Computed values

* Sn2RuCo2 [Pmma, No. 51]: r²SCAN average volume per atom 16 Å3/atom
* Fe3Co [P4/mmm], dilute V solute: r²SCAN enthalpy of dissolution per V atom -0.39 eV, enthalpy of dissolution per V atom at saturation 0.10 eV, volume change per V solute atom 2.5 Å³
* ZrS3 [P21/m], (001) surface: r²SCAN+rVV10 electron affinity (semilocal DFT) 4.85 eV, depth of the valence band maximum below the vacuum level in semilocal DFT 6.30 eV
* Sr3Zn2Sb4 [C2/m]: r²SCAN bulk elastic modulus 40 GPa
* lithium orthothiophosphate [I-42m, No. 121]: r²SCAN+rVV10 average volume per atom 19 Å3/atom
* CsBC2F8 [P21/m, No. 11]: r²SCAN calculated band-gap energy 7.3 eV
* Sn2CuNiLa (101) [P4/nmm, No. 129], no spin: r²SCAN γ_surf 1.1 J/m^2
* CrTa2O6 [P42/mnm]: HSE calculated band-gap energy 1.0 eV
* Mg2Si [Fm-3m], (331) surface: r²SCAN γ_surf 0.8 J/m^2
* Cu2BaGeS4 (0001) [P3121, No. 152]: r²SCAN γ_surf 0.6 J/m^2
* β-cadmium diphosphide, Mg-for-P substitution: the study of a defect (r²SCAN, against HSE06's band edges) defect formation energy E_f (E_F at midgap, most favorable chemical potentials) 2.68 eV, formation energy of the defect on its preferred site (Fermi level at midgap, most favourable chemical potentials) 2.68 eV
* dysprosium(III) oxide [P-3m1, No. 164]: HSE (remark: 4f levels left out) calculated band-gap energy 5.7 eV [experiment: Dy2O3 (Ia-3): band gap = 4.9 eV (optical edge)]